HSE06+BSE predicts that RbHgScF6 [P312] (+2.4% uniaxial strain along [11-20]) has an E_b (lowest direct exciton) of 2.207 eV, a first bright exciton energy E_X of 3.182 eV and a BSE refractive index at 589 nm of 1.583.
HSE06+BSE gives BaMg2P2O8 [P-3] an E_b (lowest direct exciton) of 1.177 eV and a BSE refractive index at 589 nm of 1.632.
HSE06+BSE predicts that AlB2N3 [P63mc] ((0001) plane strained biaxially by -0.5%) has an E_b (lowest direct exciton) of 0.395 eV, a first bright exciton energy E_X of 6.107 eV and a BSE refractive index at 589 nm of 2.187.
G0W0+BSE gives CaInSCl [R3m] an E_b (lowest direct exciton) of 0.543 eV, a first bright exciton energy E_X of 3.165 eV and a BSE refractive index at 589 nm of 2.476.
HSE06+BSE gives Si2SO3 [C2] an E_b (lowest direct exciton) of 1.212 eV, a first bright exciton energy E_X of 5.178 eV and a BSE refractive index at 589 nm of 1.794.
HSE06+BSE predicts that SiO2 [I41/amd] has an E_b (lowest direct exciton) of 0.726 eV and a BSE refractive index at 589 nm of 1.752. Experiment gives SiO2 (α-cristobalite) a refractive index of 1.484 (single value). Experiment gives SiO2 (α-quartz, P3121) an exciton binding energy of 0.6 eV (single crystal, approximate, absorption edge minus first exciton peak).
HSE06+BSE predicts that MnSiO3 [R-3] has an E_b (lowest direct exciton) of 1.162 eV, a first bright exciton energy E_X of 4.139 eV and a BSE refractive index at 589 nm of 1.876. In experiments on MnSiO3 (rhodonite, P-1), the refractive index is 1.73 (at 589 nm, anisotropic crystal).
HSE06+BSE gives wurtzite LiF [P63mc] an E_b (lowest direct exciton) of 2.229 eV, a first bright exciton energy E_X of 7.721 eV and a BSE refractive index at 589 nm of 1.408. When LiF (Fm-3m) is measured, the exciton binding energy is 1.6 eV and the refractive index is 1.392 (single crystal, visible).
HSE06+BSE gives Zn2KBO3Cl2 [R32] (biaxially strained by +1.5% in the (0001) plane, cell otherwise fixed) an E_b (lowest direct exciton) of 1.130 eV, a first bright exciton energy E_X of 4.768 eV and a BSE refractive index at 589 nm of 1.671.
HSE06+BSE predicts that SrO3 [Aea2] (+3% [100]/[010] shear strain) has an E_b (lowest direct exciton) of 2.552 eV.
HSE06+BSE gives CaB2SiO6 [R-3] an E_b (lowest direct exciton) of 1.412 eV, a first bright exciton energy E_X of 6.929 eV and a BSE refractive index at 589 nm of 1.808.
HSE06+BSE predicts that Ag2KCsO4 [C2] (biaxially strained by -3% in the (001) plane, cell otherwise fixed) has an E_b (lowest direct exciton) of 1.981 eV and a first bright exciton energy E_X of 1.777 eV.
HSE06+BSE predicts that LiNbO3-type MgTiO3 [R3c] has an E_b (lowest direct exciton) of 0.911 eV, a first bright exciton energy E_X of 4.463 eV and a BSE refractive index at 589 nm of 2.297. When MgTiO3 (geikielite (hexagonal), R-3) is measured, the refractive index is 2.19 (mean index).
HSE06+BSE gives monoclinic TaInO4 an E_b (lowest direct exciton) of 0.538 eV, a first bright exciton energy E_X of 5.016 eV and a BSE refractive index at 589 nm of 2.235.
G0W0+BSE predicts that Sn2TiSr2BaO9 [P3m1] has an E_b (lowest direct exciton) of 0.876 eV and a BSE refractive index at 589 nm of 2.151.
HSE06+BSE gives NbTaSr2O7 [Cm] ((001) plane strained biaxially by -4.5%) an E_b (lowest direct exciton) of 1.673 eV, a first bright exciton energy E_X of 4.401 eV and a BSE refractive index at 589 nm of 1.927.
HSE06+BSE gives MoHgO4 [C2/c] ((100) plane strained biaxially by -2.4%) an E_b (lowest direct exciton) of 0.498 eV and a BSE refractive index at 589 nm of 2.416.
HSE06+BSE predicts that anatase TiO2 (ε_[110] = +1.5%, uniaxial) has an E_b (lowest direct exciton) of 0.361 eV, a first bright exciton energy E_X of 3.551 eV and a BSE refractive index at 589 nm of 2.584. Experimentally, TiO2 (I41/amd) has an exciton binding of 0.18 eV (for the direct exciton, relative to the direct gap, at 20 K, by photoemission and ellipsometry, on an n-doped single crystal). Experimentally, unstrained TiO2 (anatase, I41/amd) has a refractive index of 2.52.
G0W0+BSE predicts that SrLiNaSiO4 [I-4] has an E_b (lowest direct exciton) of 0.774 eV, a first bright exciton energy E_X of 7.473 eV and a BSE refractive index at 589 nm of 1.700.
HSE06+BSE gives AgGaCl3Br [P1] (+2% uniaxial strain along [100], other dimensions held) an E_b (lowest direct exciton) of 1.284 eV, a first bright exciton energy E_X of 3.458 eV and a BSE refractive index at 589 nm of 1.850.
HSE06+BSE predicts that SrSeO4 [I41/a] ((001) plane strained biaxially by -2.25%) has an E_b (lowest direct exciton) of 1.693 eV and a BSE refractive index at 589 nm of 1.817.
HSE06+BSE gives BaBeGeO4 [Cm] an E_b (lowest direct exciton) of 0.704 eV and a BSE refractive index at 589 nm of 1.843.
HSE06+BSE predicts that RbCsTeF6 [P3] (biaxially strained by +1% in the (0001) plane, cell otherwise fixed) has an E_b (lowest direct exciton) of 2.183 eV, a first bright exciton energy E_X of 4.093 eV and a BSE refractive index at 589 nm of 1.677.
HSE06+BSE gives NS [P21/c] (remark: doubtful: a label or description may not fit the structure that was computed) an E_b (lowest direct exciton) of 1.726 eV.